Calculated properties

With r2SCAN+rVV10, we obtain for TlPb2NpCl8 (Pmmm) an energy above hull of 57 meV/atom, a cohesive energy of 3.73 eV/atom, a density of 5.54 g/cm³ and a formation energy with spin-orbit coupling of -1.637 eV/atom.
With r2SCAN+rVV10, we obtain for CsCl-type SrTe a mean Bader charge (Sr) of 1.47 e and a mean Bader charge (Te) of -1.47 e.
Calculations on Sr₅Mn₂N₆ (#15) with r2SCAN yield an electron density of states mass of 0.89 m_e, an effective density of conduction states at 300 K of 2.1e+19 per cm³, a distance to the next conduction band of its spin of 0.32 eV, a hole mass of 13 m_e, a hole density of states mass of 12 m_e and an effective density of valence states at 300 K of 1.1e+21 per cm³.
With r2SCAN, we obtain for Nb₅Ga₃ (#140) a formation energy of -0.4 eV/atom. Experimentally, it has a formation enthalpy of -212 kJ/mol (give or take 0.018, by direct synthesis calorimetry).